At the r2SCAN level, orthorhombic SiC (No. 44) shows a V/N of 11.3 Å³ per atom. As measured, SiC (R3m) has a volume of 10.36 Å³/atom (diffraction).
At the AM05 level, cubic ZnS shows a V/N of 19.3 Å³ per atom. Experiment gives it a volume of 20.51 Å³/atom (diffraction).
According to PET-OMAD-S (machine-learned potential), ScAgSn (F-43m) has a K_0 of 80 GPa.
According to PBE, tetragonal ScInAl2N4 (No. 99) has a V/N of 10.6 Å³ per atom.
At the HSE06@PBE level, wurtzite CdSe (No. 186) (-1% (0001) biaxial strain) shows a calculated E_gap of 1.43 eV. Measurements on unstrained CdSe (P63mc) find a band gap of 1.7 eV (bulk).
According to PBEsol, half-Heusler LiZnAs (under 12 GPa) (remark: without LO-TO splitting) has a highest-frequency Γ mode without LO–TO splitting of 416 cm-1.
According to PBE, cubic Ta3HfC4 (No. 221) has a density of states within about 0.2 eV of the Fermi energy of 0.287 states/eV per atom.
At the HSE06@PBE level, elpasolite Cs2NaYBr6 shows a calculated smallest direct gap of 5.624 eV.